Simulation summary

With DFT (r2SCAN), we obtain for tetragonal BaWO4 a pressure coefficient of the band gap dE_g/dP of -4.1 meV/GPa, a calculated V(dE_g/dV) of 0.26 eV, a calculated volume deformation potential of the minimum direct band gap of -0.24 eV and a bulk modulus of elasticity of 62.9 GPa. As measured, it has a pressure slope of the gap of 8.9 meV/GPa (scheelite, direct gap) and a bulk modulus of 57 GPa (scheelite, powder x-ray diffraction under pressure). With DFT (r2SCAN), we obtain for HfCuZnSn in No. 47 a real permittivity ε′ at 633 nm of 7.4 and an ε_2 at 633 nm of 19. Calculations on Nb6Mo3Ru in No. 11 with DFT (r2SCAN) yield a ΔE_f of -0.17 eV per atom. With DFT (r2SCAN), we obtain for CaAgGa in No. 44 an avg. Bader charge (Ca) of 1.39 e, an avg. Bader charge (Ag) of -0.84 e and an avg. Bader charge (Ga) of -0.55 e. With DFT (r2SCAN), we obtain for Er2Si2O7 in P21/c a B/G ratio of 2.13, a longitudinal wave velocity of 6.40 km s⁻¹, a transverse sound velocity of 3.44 km s⁻¹, an average sound velocity of 3.84 km s⁻¹, a Debye characteristic temperature of 492 K and a minimum lattice thermal conductivity κ_min of 1.4 W/m·K. With DFT (r2SCAN), we obtain for Rh3AgIn4 in No. 166 a number of electrons in occupied 5p states per In atom of 2.1 and a mean energy of the filled indium 5p states measured from the Fermi level of -4.01 eV. Calculations on K2MgHfSe4 in No. 10 with hybrid DFT (HSE06) yield a calculated bandgap of 1.79 eV. With DFT (r2SCAN), we obtain for Sr3Cu2As4 in No. 12 an ε_2^inter(0.5 eV) of 18, an ε_2^inter(0.75 eV) of 16, an ε_2^inter(1 eV) of 18, an ε_2^inter(1.25 eV) of 17, an ε_2^inter(1.5 eV) of 13 and an ε_2^inter(2 eV) of 14.